Simulation summary

Compound	Symmetry	Case	Functional	Remark	Result	experiment
ordered MgPb2I5.5Br0.5	Pm	-	HSE06 hybrid DFT	-	calculated band gap 3.09 eV	-
Hf2W2SSe7	P3m1	-	HSE06 hybrid DFT	-	calculated band gap 0.00 eV	-
InIrMn2	F-43m	lattice parameters set to Mn2CoIn values	DFT (PBEsol)	-	mean distance to the nearest neighbour 2.582 Å; mean distance from the Ir site to its 8 nearest neighbours 2.582 Å	-
CClAs	I4mm	at 1.5 GPa	HSE06+D3	-	calculated band gap 3.35 eV	-
IrSiTi	Pnma	external pressure of 10 GPa	PBEsol+DMFT	-	largest lasting moment of a d shell in the paramagnet 0.170 μB; largest instantaneous moment of a d shell 1.604 μB; mass enhancement of the quasiparticles 1.130	-
ClFeO	P2/c	lattice parameters set to FeOBr values	HSE06 hybrid DFT	-	magnetic moment 0.00 μB per atom	-
IPSrZr	R3m	-	r2SCAN meta-GGA	-	volume 27.6 Å³ per atom	-
AgNi4Se8	F-43m	under uniaxial strain of +0.8% in the [111] direction	MS0	-	density of states within about 0.4 eV of the Fermi level 0.519 states/eV per atom	-
BaCrLi2O4	I-42m	lattice parameters set to Li2SrCrO4 values	AM05+U	-	calculated band gap 1.48 eV	-
ordered MoSn0.5Ge0.5	R3m	-	vdW-DF3-opt2	-	density of states within about 0.2 eV of the Fermi level 0.823 states/eV per atom; mean Fermi velocity 3.554 10⁵ m/s	-
B4Co2Cr	Immm	-	r2SCAN meta-GGA	-	density of states within about 0.2 eV of the Fermi level 0.380 states/eV per atom; shear modulus (Hill average) 192.4 GPa; Young's modulus (Hill average) 480.0 GPa; Poisson's ratio (Hill average) 0.248; longitudinal speed of sound in a polycrystal 9.231 km/s; transverse speed of sound in a polycrystal 5.346 km/s	-
α-MoNiO4	-	+1.6% biaxial strain parallel to (100)	r2SCAN meta-GGA	-	magnetic moment 0.33 μB per atom	-
Fe2Te3	R-3	-	SevenNet-0 (machine-learned potential)	-	bulk modulus 78 GPa	-
laitakarite (Bi4Se3)	R-3m	-	rev-vdW-DF2	-	volume 30.7 Å³ per atom	volume = 30.08 Å³/atom (diffraction)
C6CrSi4W	P3m1	under biaxial strain of +2.4% in the (0001) plane, other dimensions fixed	DFT (PBEsol)	-	calculated band gap 0.00 eV	-
Bi3O9Ru2Sc	C2/m	external pressure of 5 GPa	r2SCAN meta-GGA	-	longest distance from Bi to its first shell of neighbours 3.045 Å; change in volume -3.094 %	-
AgAlHg2S2Se2	P1	-	TM	doubtful: it includes the strain energy of another functional's geometry	formation energy -0.36 eV per atom	-
AgC2GeMo4	P-6m2	-	HSE06 hybrid DFT	-	formation energy 0.05 eV per atom	-
ordered Ge0.5Sn0.25Si0.25O2	Pmmm	under uniaxial strain of -2% in the [001] direction	rigid-ion Morse (force field)	-	volume 9.6 Å³ per atom	-
BiGeNaTe3	P3m1	under uniaxial strain of +1% in the [0001] direction	DFT (PBEsol)	-	hole mass (harmonic mean over directions) 0.403 m_e; energy relative to the unstrained cell 0.304 meV/atom; uniaxial stress, positive in tension 0.378 GPa	-
CGaTa2 MAX phase	P63/mmc	under biaxial strain of +2% in the (0001) plane, other dimensions fixed	BLYP	-	density of states within about 0.2 eV of the Fermi level 0.476 states/eV per atom; energy relative to the unstrained cell 14.48 meV/atom; mean in-plane stress, positive in tension 7.215 GPa	-
GdP2Y	R-3m	-2.4% biaxial strain parallel to (0001)	DFT (PBEsol)	-	calculated band gap 0.00 eV	-
YB12	Fm-3m	-	PBEsol+SOC	-	volume 8.0 Å³ per atom	volume = 8.11 Å³/atom (diffraction)
ordered Sc0.4In0.2Ga0.4N	C2/m	-	B3LYP	-	calculated band gap 3.67 eV	-
Sb5ScY4	I4/m	-	MACE-MPA-0 (machine-learned potential)	-	elastic constant C44 24.70 GPa; Poisson's ratio (Hill average) 0.248; longitudinal speed of sound in a polycrystal 4.312 km/s; transverse speed of sound in a polycrystal 2.496 km/s; elastic Debye temperature 268.0 K	-
AuK3Na2O2Te	P-4m2	-	DFT (PBEsol)	-	static dielectric constant 12.4	-
BaMgPb	P4/nmm	-	r2SCAN meta-GGA	-	density of states within about 0.2 eV of the Fermi level 0.107 states/eV per atom; shear modulus (Hill average) 20.88 GPa; Young's modulus (Hill average) 51.02 GPa; elastic constant C11 64.00 GPa; elastic constant C12 12.33 GPa; elastic constant C13 19.11 GPa	-
AsAu2InSe4	I-4	-	HSE06 hybrid DFT	-	density 6.778 g/cm³; mean distance to the nearest neighbour 2.611 Å; lattice constant a 6.069 Å; lattice constant c 11.97 Å; mean distance from the In site to its 4 nearest neighbours 2.620 Å	-
Pb4S2SnTe3	I4mm	+1.6% biaxial strain parallel to (001)	r2SCAN meta-GGA	-	volume 32.5 Å³ per atom	-
SSeTeZn3	Imm2	under uniaxial strain of -3% in the [010] direction	vdW-DF	-	electron effective mass 0.13 electron masses	-
Cd2ZnS2Te	P3m1	-	DFT-LDA	-	formation energy -0.53 eV per atom	-
Cd2CuInSe4	I-42m	-	PET-OMAD-S+D3(BJ) (machine-learned potential)	-	shear modulus (Hill average) 16.59 GPa; Young's modulus (Hill average) 45.65 GPa; elastic constant C11 72.36 GPa; elastic constant C12 54.10 GPa; elastic constant C13 55.77 GPa; elastic constant C33 75.46 GPa	-